First-principles data

crystal	space group	system	functional	remark	result	experiment
zinc rhodate	Fd-3m, cubic	under biaxial strain of +2% in the (001) plane	CHGNet 0.3.0 (machine-learned potential)	-	volume 12 Å³/atom	unstrained ZnRh2O4 (Fd-3m): volume = 11.12 Å³/atom (diffraction)
LiBiSe3	R-3c, rhombohedral	at the lattice parameters of LiNbSe3	r2SCAN	-	density of states within about 0.2 eV of the Fermi level 0.735 states/eV per atom	-
Ge3Si13	Pm	+0.75% biaxial strain in the (001) plane	PBE0@PBE	-	calculated band gap 1.7 eV	-
ZrTiSi2	P21/m	-	PET-OMat-S (machine-learned potential)	-	volume 16 Å³/atom	-
W3ReSe8	P-6m2, hexagonal	pressurized to 1.5 GPa	rVV10	-	density of states within about 0.4 eV of the Fermi level 0.260 states/eV per atom; spin polarisation near the Fermi level 19.11 %; largest spin moment on one atom 0.352 μB	-
Ga2AlSb3	I-4m2, tetragonal	-	PBEsol	doubtful	density 5.105 g/cm³	-
Li2MnCoAs2	P-4m2, tetragonal	[100] axis strained uniaxially by +0.8%	PBE	doubtful	volume 15 Å³/atom	-
Ge2SbScTe5	P3m1, trigonal	+2% [1-100] uniaxial strain, lateral dimensions fixed	GLLB-SC	-	mean electron effective mass 0.19 m_e	-
Cu2CdSnO4	P-3m1, trigonal	under biaxial strain of +1.6% in the (11-20) plane	r2SCAN	doubtful: the average over energy may be far from the value at the Fermi level itself, and can even change the other way	density of states within about 0.2 eV of the Fermi level 0.568 states/eV per atom	-
TaNbN2	P4/mmm, tetragonal	-	PBE	-	density of states within about 0.2 eV of the Fermi level 0.395 states/eV per atom; mean Fermi velocity 8.725 10⁵ m/s	-
H2SiMoO6	R-3, rhombohedral	-	SevenNet-l3i5 (machine-learned potential)	-	lowest optical phonon at the zone centre (negative if imaginary) -1623 cm⁻¹	-
W6Mo	Fmmm, orthorhombic	-	PBE	-	density of states within about 0.2 eV of the Fermi level 0.489 states/eV per atom	-
Hg4SSeTe2	P-42m, tetragonal	-	PBEsol	-	density 7.867 g/cm³; mean distance to the nearest neighbour 2.654 Å; lattice constant a 6.276 Å; lattice constant c 6.263 Å; mean distance from the Hg site to its 4 nearest neighbours 2.718 Å	-
C14 ScFe2	-	under biaxial strain of +2% in the (0001) plane	PET-OMat-S (machine-learned potential)	-	energy relative to the unstrained cell 6.435 meV/atom; mean in-plane stress, positive in tension 3.689 GPa	-
Mg2Cd2S3Se	Cmmm, orthorhombic	under biaxial strain of +2% in the (010) plane	PBE	-	volume 21 Å³/atom	-
PtNi3GeSi3	Pm, monoclinic	under biaxial strain of -1.2% in the (010) plane	PBEsol	-	volume 13 Å³/atom	-